| formula | space group | experiment | functional | remark | ΔE_f [eV/atom] |
|---|---|---|---|---|---|
| Mg3Cu2Zn | Cmmm | - | WC | doubtful: it includes the strain energy of another functional's geometry | -0.1 |
| MgInBr3 | Pnma | - | r²SCAN | - | -1.4 |
| Y2Sc2BiTe3 | Cmmm | - | WC | doubtful: it includes the strain energy of another functional's geometry | -1.2 |
| V2Pd3Zn | P4/mmm | - | GGA-PBEsol | - | -0.3 |
| Sc4PdPt2Ga | R-3m | - | optB88-vdW | doubtful: it includes the strain energy of another functional's geometry | -1.1 |
| CoNi2InSb | P-6m2 | - | OFR2 | doubtful: it includes the strain energy of another functional's geometry | -0.1 |
| Al3MoRu2 | P4/mmm | - | HSE | doubtful: it includes the strain energy of another functional's geometry | -0.6 |
| CF2O3S2 | P3121 | - | r2SCAN+D3(BJ) | - | -1.0 |
| Zn5STe4 | I-4 | - | HSE | - | -0.7 |
| wurtzite HgSe | - | HgSe (F-43m): formation enthalpy -46 kJ/mol (298 K, thermochemical tables) | vdW-DF3-opt1 | - | -0.1 |
| Zn4SSe2Te | P-4m2 | - | LDA | doubtful: it includes the strain energy of another functional's geometry | -0.6 |
| MgCo2BiO6 | R3 | - | r²SCAN | - | -1.5 |
| Ni2In-type Cu2In | - | formation enthalpy -24 kJ/mol (η) | MS-B86bl | doubtful: it includes the strain energy of another functional's geometry | 0.1 |
| PbCd3Se3Te | Pmm2 | - | TM | doubtful: it includes the strain energy of another functional's geometry | -0.4 |
| IrRuRh4Ni2Al8 | Imm2 | - | SOGGA | - | -0.9 |
| SnGe3S4 | Pmmm | - | HSE | doubtful: it includes the strain energy of another functional's geometry | -0.1 |